AgCuHgSiSe4 (space group I-4) / r2SCAN / mean atomic volume: 24.1 Å³ per atom
IST (space group Immm, no. 71) / rev-vdW-DF2 / mean atomic volume: 30.3 Å³ per atom
InGa3Sb2 (space group P-3m1) / SevenNet-l3i5 (machine-learned potential) / bulk modulus B: 36 GPa
NaInGa₂S₄ (space group I4/m, no. 87) / LDA / formation energy: -0.79 eV atom⁻¹
AgRhPdZn (space group F-43m) / PET-MAD-S 1.6 (machine-learned potential) / lowest optical phonon frequency at Γ (imaginary shown as negative): 142.6 cm⁻¹
Pb2GeSiO8 (space group C2/m) / r2SCAN+rVV10 / conduction-band effective mass: 0.16 m0
Ba₂HFI₂ (space group P4̄m2, no. 115) / optB88-vdW / conduction-band effective mass: 0.77 m0
LaYAgCu (space group P4mm) / PBEsol / elastic stiffness coefficient c13: 57.27 GPa / elastic stiffness coefficient c33: 94.36 GPa / elastic stiffness coefficient c44: 26.43 GPa / Drude ħω_p (rms average over x, y and z): 4.567 eV / ħω_p,ab: 4.951 eV / c-axis Drude plasma frequency: 3.679 eV
full-Heusler CrCo₂Al, (001) plane strained biaxially by -1% / PBEsol+DMFT / computed bandgap energy: 0.00 eV [expt.: unstrained CrCo2Al (L2_1, Fm-3m): band gap = 0 eV (metallic, no gap)]
CaCoPtO₆ (space group P312, no. 149) / r2SCAN (remark: doubtful: two programs disagree under PBEsol) / largest local spin magnetic moment μ_spin: 0.931 μB
Ba₃Au₂Zn₂As₄ (space group P3̄m1, no. 164), +1.5% [11̄00] uniaxial strain / r2SCAN / mean atomic volume: 26.5 Å³ per atom
ordered Rb₀.₅K₀.₅HCl₂ (space group I422, no. 97) / r2SCAN / maximum zone-centre vibrational frequency of the computational cell: 877.5 cm⁻¹ / mixing enthalpy with respect to I4/mcm KHCl₂ and I4/mcm RbHCl₂: 3.872 meV atom⁻¹
ordered BiSeI₀.₅Br₀.₅ (space group Pm, no. 6), +1.6% [001] uniaxial strain / HSE06+D3 / mean atomic volume: 34.8 Å³ per atom
ilmenite-type nickel titanium oxide / rVV10+U+SOC (remark: not the ground state) / largest local spin magnetic moment μ_spin: 1.765 μB / largest magnitude of the atomic orbital moment μL: 0.144 μB [expt.: ordered moment = 2.25 μB (ilmenite, for Ni)]
Ba3CaFe2O9 (space group P-3m1) / r2SCAN / largest local spin magnetic moment μ_spin: 2.389 μB
V₃B₂ (space group P4/mbm, no. 127) / AM05 / mean atomic volume: 9.6 Å³ per atom [expt.: volume = 10.02 Å³/atom (diffraction)]
indium(III) phosphide (space group Cmc2₁, no. 36) / r2SCAN / mean atomic volume: 25.7 Å³ per atom [expt.: InP (F-43m): volume = 25.41 Å³/atom (diffraction)]
SrYScTe₄ (space group P2/m, no. 10) / PBEsol / computed bandgap energy: 0.40 eV
SrRuTeO₆ (space group P312, no. 149), P = 10 GPa / r2SCAN / largest local spin magnetic moment μ_spin: 1.275 μB
Pb4MgS5 (space group R-3m) / HSE06 / mean atomic volume: 24.7 Å³ per atom
MgGa₃ (space group P4/mmm, no. 123) / HSE06 / computed bandgap energy: 0.00 eV
MgGeN2 (space group R-3m) / r2SCAN / mean atomic volume: 9.4 Å³ per atom
ScInTe₂ (space group R3̄m, no. 166) / LDA / density of electronic states g(E) within roughly 0.2 eV on either side of the Fermi level: 0.240 states/eV per atom / Fermi velocity averaged over the Fermi surface: 2.576 10⁵ m/s
Mg₂PbGeBi₄ (space group I4̄, no. 82) / BLYP / formation energy: -0.06 eV atom⁻¹